First-principles data

Calculations on the (11-20) facet of VTi$_2$CN$_2$ [P3m1] (slab thickness = 4.4 Å) with SevenNet-l3i5 (machine-learned potential) yield a surface energy σ of 2.73 J/m².
Calculations on the (100) facet of VO$_2$(R) (slab thickness = 6.8 Å) with r2SCAN meta-GGA yield a net magnetization of 0.33 μB per atom.
With DFT (PBE), we obtain for the (010) facet of NiCoGeSi [Pmn2$_1$] (slab thickness = 15.9 Å) a near-Fermi-level density of states (DOS, window half-width ≈ 0.2 eV) of 0.666 states/eV per atom.
Experimentally, InLiSe2 (I-42d) has a = 5.807, c = 11.81 Å (powder). Experimentally, InLiSe2 (orthorhombic, Pna21) has a density of 4.47 g/cm³. With DFT (PBEsol), we obtain for chalcopyrite InLiSe$_2$ an a of 5.950 Å, a cell parameter along the c axis of 11.68 Å, a ρ of 4.493 g/cm^3, an average nearest-neighbor distance ⟨d$_{NN}$⟩ of 2.545 Å and a closest atom–atom distance of 2.529 Å.